Ag3Sn (Pm-3m); DFT (PBE); crystallographic density Dx 9.464 g/cm3; nearest-neighbor distance averaged over all atoms 3.016 Å; unit-cell parameter a 4.265 Å; ⟨d⟩ from the Ag site to its 12 NNs 3.016 Å; vs observed: Ag3Sn (Cu3Ti type (oP8), Pmmn): density = 9.93 g/cm³
K2MgHfO4 (C2/m); revPBE; average electron effective mass 0.79 m_e
Sr2TiSnO6 (I4/m), +1% uniaxial strain along [110]; rigid-ion Morse (force field) (remark: doubtful); atomic volume 12.8 Å3/atom
Sn3SiO8 (Cmmm), (100)-plane biaxial strain: +2%; rigid-ion Morse (force field); strain energy per atom 12.43 meV/atom; average in-plane stress (tensile positive) 8.727 GPa
gold (Au) (Fm-3m); vdW-DF2; bulk modulus B 106 GPa; vs observed: bulk modulus = 171 GPa
GeZr2O6 (P-3m1); DFT (PBE); atomic volume 10.6 Å3/atom
MgZn3O4 (Amm2); DFT (PBEsol) (remark: doubtful); orientationally averaged electronic relative permittivity εr,∞ 4.212; zero-frequency electronic refractive index (directional average) 2.052
Mg2SiO4 (I-42d); HSE06@PBE; computed Eg^dir 5.951 eV; vs observed: Mg2SiO4 (forsterite, Pnma): band gap = 8.7 eV (300 K, normal-incidence specular reflectance)
Ba2TiPbO6 (Amm2), (100)-plane biaxial strain: +2.4%; SevenNet-l3i5 (machine-learned potential); strain energy per atom 6.763 meV/atom; average in-plane stress (tensile positive) 2.788 GPa
BiP3Se2Te4 (Imm2); PW91 (remark: doubtful: it includes the strain energy of another functional's geometry); formation energy 0.19 eV per atom
boron nitride (BN) (P-6m2); rVV10; bulk modulus B 136 GPa; vs observed: BN (F-43m): bulk modulus = 377 GPa (synchrotron powder diffraction in a diamond anvil cell to 66 GPa)
HfWO5 (Pm), -2% biaxial strain in the (001) plane; DFT (PBE); atomic volume 13.6 Å3/atom
cubic gallium arsenide; PET-OMAD-S (machine-learned potential); arithmetic mean of the Voigt and Reuss shear moduli 37.59 GPa; aggregate Young's modulus Y (VRH) 94.24 GPa; elastic stiffness constant C11 97.18 GPa; elastic stiffness constant C12 46.98 GPa; elastic stiffness constant C44 49.28 GPa; vs observed: shear modulus = 46.6 GPa, Young's modulus = 119 GPa (single crystal), C11 = 119 GPa (300 K), C12 = 53.8 GPa (cubic, single crystal), C44 = 59.44 GPa (β-ZnS type, single crystal, 298 K)
ZrSi2O6 (C222), ε = +2% along [100], all other strain components zero; optB88-vdW; average electron effective mass 0.63 m_e
gallium(II) sulfide (GaS), ultrathin sheet; DFT (PBEsol); mean 2D Young's modulus 81.64 N/m
CdMnS2 (Cm), under uniaxial strain of +1.6% in the [100] direction; DFT (PBEsol); maximum spin magnetic moment on a single atom 4.271 Bohr magnetons; strain energy per atom 0.823 meV/atom; uniaxial tensile stress (negative in compression) 0.765 GPa